Computed values

When the Ga_Sb^{0} defect in GaIn2As2Sb (Cm) (30-atom host supercell) is calculated with PBE, the average outward breathing displacement of the defect's nearest neighbours is -0.136 Å and the max. displacement of host atoms is 0.168 Å.

We ran PBE on the (010) surface of SnGe4Si (Imm2) (H-capped slab of thickness 8.2 Å) (remark: doubtful: it includes the strain energy of another functional's geometry) and found that its excess energy per unit surface area vs. the bulk and free H2 molecules is 0.326 J/m2.

When a sheet of BiSb3Te4Se2 is calculated with PBEsol+D3(BJ), the electron affinity (EA) is 4.19 eV.

We ran PBEsol on the (11-20) surface of CoMn (P-6m2) (film 6.1 angstroms in thickness) (remark: doubtful) and found that its ⟨d_NN⟩ is 2.323 Å, its film thickness (nucleus to nucleus) is 4.665 Å and its closest atom–atom distance is 2.292 Å.

When the (010) surface of Cu3Pt (C2/m) (film 8.1 angstroms in thickness) is calculated with LDA, the vacuum work function is 4.96 eV.

We ran PBEsol on the Zn_Ga defect in GaInSc2O6 (R3) (1 out of 4) and found that its a is 5.272 Å, its unit-cell edge length c is 14.21 Å, its average bond length at the dopant site (6 nearest neighbors) is 2.089 Å and its per-atom volume change ΔV/V_0 is 0.587 %.

When a (100) film of CaPd2As2 (about 9 Å thick (on the ordered crystal's own axes)) is calculated with r2SCAN, the vacuum work function is 4.16 eV.

When MoTaV2O8 (Cm) is calculated with PBE, the volume per atom is 12.8 Å3/atom.

When Si2GeS6 (C2) is calculated with r2SCAN (remark: doubtful: it includes the strain energy of another functional's geometry), the E_form is -0.53 eV/atom.

When HfZrCN (R3m) is calculated with PBE, the a is 3.270 Å and the unit-cell edge length c is 16.05 Å.

We ran PBEsol on Zn2Li2SbP (P-4m2) (remark: doubtful: the gap is so narrow that the bands may be inverted) and found that its directional harmonic mean hole mass ⟨1/m_h*⟩⁻¹ is 0.119 m_e.

When the (010) surface of ordered Hf0.5Ti0.5O2 (Pc) (film 14.2 angstroms in thickness) is calculated with PBEsol, the ionization potential is 7.54 eV.

We ran LDA on rock-salt AgBr (Fm-3m) and found that its VRH shear modulus G is 11.95 GPa, its Young's modulus (Voigt–Reuss–Hill average) is 33.60 GPa, its single-crystal elastic constant C11 is 94.74 GPa, its single-crystal elastic constant C12 is 41.84 GPa, its single-crystal elastic constant C44 is 6.56 GPa and its ν (Hill average) is 0.406. In experiments on it, the shear modulus is 9 GPa (rocksalt), the Young's modulus is 24.7 GPa, the C11 is 56.3 GPa (bromyrite, single crystal, 299 K), the C12 is 34.14 GPa (195 K), the C44 is 7.2 GPa (300 K) and the Poisson's ratio is 0.399 (rock salt, single crystal, 300 K, Hill average of measured single-crystal constants, ultrasonic pulse).

When the O_N defect in AlInNSb (R3m) (1 out of 7) is calculated with LDA, the a is 3.876 Å, the unit-cell edge length c is 19.44 Å, the mean shortest interatomic distance from the doping site is 1.782 Å and the per-atom volume change ΔV/V_0 is 1.094 %.

We ran PBEsol on the V_O^{0} defect (site 4 of 4) in ordered Ge0.25Si0.75O2 (C2) (relative to the pure elements, supercell of 24 atoms) (remark: doubtful) and found that its formation enthalpy is 5.13 eV.

We ran LDA on a sheet of BiSbSeTe2 (remark: doubtful) and found that its electron affinity (EA) is 4.88 eV.